Simulation summary

optPBE-vdW gives La4SiP2Se (space group P-1, No. 2) a calculated band gap of 0.0 eV.

GGA-PBEsol predicts that selenium substituting for iodine in AgFeI4 (space group I-4, No. 82) (dopant: Se, 5%) (remark: not the ground state; doubtful: the moment doesn't fit the electron count, so bands are partly filled on this k-mesh) has a calculated gap between filled and empty levels of 0.000 eV.

GGA-PBEsol predicts that a (100)-oriented surface of Cd2SnGeAs4 (space group I-42m, No. 121) (11.8 Å thin film) has a calculated smallest direct gap of 0.408 eV.

r²SCAN predicts that MgCe6Sn (space group P4/mmm, No. 123) has a largest spin moment on one atom of 1.168 μB.

PET-OMat-S (machine-learned potential) gives molybdenum substituting for iron (site 1 of 3) in Fe5Ge3 (space group C2/c, No. 15) (1 of 20 replaced) a substitution energy of 0.7 eV.

HSE gives a (001)-oriented surface of NiVO4 (space group C2/m, No. 12) (12.0 Å thin film) (remark: doubtful) a calculated band gap of 1.0 eV.

PET-OMAD-S (machine-learned potential) gives Pt4CuAl3 (space group Fmmm) a lowest optical phonon at the zone centre (negative if imaginary) of 68.00 cm⁻¹.

r²SCAN predicts that a (100)-oriented surface of Na2Fe2OSe2 (space group I4/mmm, No. 139) (4.0 Å thin film) has a largest spin moment on one atom of 3.387 μB.

HSE predicts that Ag substituting for Zn in LaZnSi (space group P-6m2) (1 in 8) has a substitution energy of 0.5 eV.

r²SCAN gives a neutral arsenic-on-indium antisite defect (site 4 of 4) in In6PAs5 (space group R3, No. 146) (cell size N_atoms = 48) a net spin moment of the cell of 0.000 μB and a largest spin moment on one atom of 0.000 μB.

optB88-vdW predicts that a (110)-oriented surface of CaLaS2 (space group P4/mmm, No. 123) (8.6 Å thin film) (remark: doubtful) has a density of states within about 0.2 eV of the Fermi level of 0.299 states/eV per atom.

Experiment gives CuBS2 (I-42d) an optical gap of 3.61 eV (at an unstated temperature, by diffuse reflectance, on a powder). vdW-DF3-opt1 predicts that chalcopyrite CuBS2 has a calculated widest gap near the Fermi level of 1.707 eV and a calculated gap between filled and empty levels of 1.707 eV.

r2SCAN+SOC gives ordered Zr0.4Ti0.6N (space group Immm, No. 71) a density of states within about 0.2 eV of the Fermi level of 0.421 states/eV per atom.

optPBE-vdW predicts that ScAg3As2O7N (space group P1, No. 1) (middle dopant pair) has a calculated gap between filled and empty levels of 0.295 eV.

PET-MAD-S 1.6 (machine-learned potential) gives titanium substituting for zirconium (17-fold site) in Zr5CSb3 (space group P63/mcm, No. 193) (1 of 20 replaced) a substitution energy of 0.8 eV.

HSE gives the (11-20) surface of VTlF2 (space group R-3m) (4.9 Å film) a work function of 3.0 eV.

rVV10 predicts that fluorine substituting for sulfur (site 1 of 2) in TaS2 (space group R-3m, No. 166) (1 of 16 replaced) has a density of states within about 0.4 eV of the Fermi level of 0.491 states/eV per atom.

HSE predicts that the (100) surface of LuHOSe (space group P21/m) (10.1 Å film) has a calculated band gap of 3.3 eV.

BEEF-vdW gives a (010)-oriented surface of VNiSi (space group Pnma, No. 62) (3.5 Å thin film) (remark: doubtful: it includes the strain energy of another functional's geometry) a surface energy of 2.3 J/m2.

GGA-PBEsol gives MoTaAs3 (space group C2/m) a volume of 18 Å³/atom.

HSE gives the (010) surface of CaNi2In2 (space group C2/m) (8.0 Å film) (remark: doubtful: it includes the strain energy of another functional's geometry) a surface energy of 1.0 J/m2.

GGA-PBEsol gives aluminum substituting for vanadium in V2GaC MAX phase (1 of 16 replaced) a density of states within about 0.4 eV of the Fermi level of 0.532 states/eV per atom.

HSE gives a neutral oxygen interstitial defect in VPt12Au3 (space group P4/mmm, No. 123) (supercell size: 32 atoms, reference: pure elements) (remark: doubtful: it includes the strain energy of another functional's geometry) a formation energy of 3.3 eV.

LDA predicts that a (110)-oriented surface of Ti2FeIr (space group Fm-3m, No. 225) (8.5 Å thin film) has a net magnetic moment of 0.0 μB/atom.